Sc₂Pd₂Ga (Immm) | PBEsol | lowest ω_opt(Γ) (< 0 if imaginary) 60.66 cm⁻¹
zircon-type scandium vanadate (I4₁/amd), Li substituting for Sc (Li_Sc), 1 in 6 | r²SCAN | calculated largest Eg near the Fermi energy 2.989 eV | calculated gap between the highest occupied and lowest unoccupied levels 0.000 eV [experiment: undoped ScVO4 (I41/amd): optical gap = 3.49 eV (77 K, lowest band of the luminescence excitation spectrum)]
Au₅Ag₄Al (P4/mmm) | r2SCAN+rVV10 (remark: doubtful: it includes the strain energy of another functional's geometry) | E_f -0.13 eV/atom
Co₄NiCu (11-20) surface (P3m1), 6.1 Å film | r²SCAN | N(E) within ~0.2 eV of EF 0.771 states/eV per atom | near-EF spin polarization -59.53 % | maximum local spin moment 2.129 Bohr magnetons
ordered In₀.₂₅Ga₀.₇₅Se₀.₇₅S₀.₂₅ (Pm), freestanding sheet, 1 layer | HSE06+D3 | calculated min. direct gap 2.845 eV
Y₂Pt₄Al₃Ge (P-4m2), neutral interstitial Ge (Geᵢ), 30-atom cell, from the pure elements | PBEsol | formation energy E_f 2.41 eV
SrNiAl₂ (Cmcm), Sn substituting for Al (Sn_Al), 1 in 16 | PBEsol | N(E) within ~0.4 eV of EF 0.511 states/eV per atom
Cs₂Br₂ClF₃ (P3m1) | PBEsol | E_f -1.69 eV/atom
TiRhPtAu (I-4m2) | PBEsol | N(E) within ~0.2 eV of EF 0.530 states/eV per atom | average band velocity magnitude at EF 4.150 10⁵ m/s | GH 89.10 GPa | Hill-averaged Young's modulus 237.0 GPa | elastic constant C11 286.2 GPa | elastic constant C12 209.2 GPa
Ag2Al (C2/c), (001) surface, 11.5 Å film | MGGAC | N(E) within ~0.2 eV of EF 0.287 states/eV per atom
BaAg₃Te₃ (R-3), neutral vacant Ba site (Vac_Ba), 28-atom cell | r2SCAN+SOC | N(E) within ~0.4 eV of EF 0.686 states/eV per atom
Ta₆NbMo (Cmmm) | HSE06 | N(E) within ~0.4 eV of EF 1.010 states/eV per atom
Ba₂CdP₂ (1 0 0) surface (Cmc2₁), 8.9 Å film | PBEsol | VBM depth below vacuum 3.37 eV
MoCu₃Te₄ (P-43m), P substituting for Te (P_Te), 1 in 16 | HSE06 | substitution energy -0.46 eV
La₅Zn₃ (P4/mmm) | r²SCAN | lattice constant a 3.831 Å | length of lattice vector c 15.73 Å
Rh₃Cu (11-20) surface (P-6m2), 5.3 Å film | HSE12 | N(E) within ~0.2 eV of EF 0.550 states/eV per atom
Cu₂Ti₃O₈ (C2/m), Zr substituting for Ti (Zr_Ti) (site 1 of 2), 1 in 6 | WC (remark: not the ground state; doubtful: it includes the strain energy of another functional's geometry) | substitution energy -0.13 eV
ScAuSn (P63mc) | r2SCAN+D3(BJ)-ATM | N(E) within ~0.2 eV of EF 0.224 states/eV per atom
Au (Im-3m), (311) surface, 6.4 Å film | r2SCAN+SOC | work function φ 5.17 eV [experiment: Au (Fm-3m): work function = 5.1 eV (photoelectric)]
Sc₃NiAu₂ (10-10) surface (P-3m1), 8.0 Å film | r²SCAN | work function φ 3.42 eV
Pd₂Mn₂PtNi₂ (Amm2) | MACE-MPA-0 (machine-learned potential) (remark: not the ground state) | θD from the mean sound velocity 314.8 K
Y₄Al₄O₁₁ (Pm), Zr substituting for Y (Zr_Y) (site 1 of 4), 1 in 8 | r²SCAN | lattice constant a 5.160 Å | b-axis lattice constant 7.318 Å | length of lattice vector c 5.344 Å | doped-site bond distance d_avg, averaged over the 8 nearest neighbours 2.343 Å | per-atom volume change ΔV/V0 -0.294 %
Ta₂CoAl₃ (R-3m), neutral Al antisite on the Ta site (Al_Ta), 24-atom cell, from the pure elements | N12 | formation energy E_f 1.32 eV
PdPb₂, slab model of the (100) surface, about 14 Å thick | r2SCAN+SOC (remark: doubtful) | N(E) within ~0.2 eV of EF 0.523 states/eV per atom